Experimentally, unstrained BN (hexagonal, P63/mmc) has a band gap of 6.5 eV (approximate value). Calculations on hexagonal BN (-1.5% biaxial strain in the (0001) plane) with LDA yield a theoretical energy gap of 3.5 eV.
Measurements on MoSSe (P3m1) find a band gap of 1.96 eV (film, 1 layer, 13 K, scanning tunnelling spectroscopy). With GW (G₀W₀@PBE), we obtain for 3R-MoSSe (-1% biaxial strain in the (0001) plane) a theoretical energy gap of 1.0 eV.
With WC, we obtain for GeSi3C4 (P3m1) (+1.5% uniaxial strain along [0001]) a theoretical energy gap of 1.8 eV.
With PBE+D3(BJ), we obtain for hexagonal AlB₂P₃ (#187) a theoretical energy gap of 0.0 eV.
Calculations on tetragonal CdBi₂S₄ (#122) (at 2 GPa) with LDA yield a theoretical energy gap of 0.8 eV.
With HSE06, we obtain for ZrTi3O8 (P-4m2) a theoretical energy gap of 3.5 eV.
In the lab, Ba0.5Sr0.5TiO3 (alloy, Pm-3m) shows an optical gap of 3.96 eV (film). With TPSS, we obtain for monoclinic Ti₂SrBaO₆ (#6) (+1.6% biaxial strain in the (100) plane) a theoretical energy gap of 1.9 eV.
Calculations on rhombohedral ScGaO₃ (#148) (-0.75% uniaxial strain along [11-20]) with PBEsol yield a theoretical energy gap of 4.3 eV.
With PBE, we obtain for trigonal ZnCoO₂ (#156) (-0.75% biaxial strain in the (0001) plane) (remark: not the ground state) a theoretical energy gap of 0.0 eV.
Calculations on Pb2TiHfO6 (Pmm2) (-3% biaxial strain in the (001) plane, other dimensions held) with LDA yield a theoretical energy gap of 2.1 eV.
With HSE06, we obtain for rhombohedral Bi₂Sb₂S₃Te₃ (#160) (+1% biaxial strain in the (001) plane) a theoretical energy gap of 0.5 eV.
In experiments on unstrained MgSiP2 (chalcopyrite, I-42d), the band gap is 2.03 eV (298 K, pseudodirect, E perpendicular to c, photoconductivity). With GW (G₀W₀@PBE), we obtain for chalcopyrite MgSiP₂ (+1.6% uniaxial strain along [001]) a theoretical energy gap of 2.0 eV.
With HSEsol, we obtain for trigonal Ge₂As₂Te₅ (#164) (-1.2% biaxial strain in the (0001) plane) a theoretical energy gap of 0.6 eV.
Calculations on orthorhombic TaLaO₄ with HSE06@PBE yield a theoretical energy gap of 5.3 eV.
With PBE, we obtain for trigonal SnTiS₃Se (#156) a theoretical energy gap of 0.0 eV.
With PBEsol+SOC, we obtain for orthorhombic TaZrGe₂ (#47) a theoretical energy gap of 0.0 eV.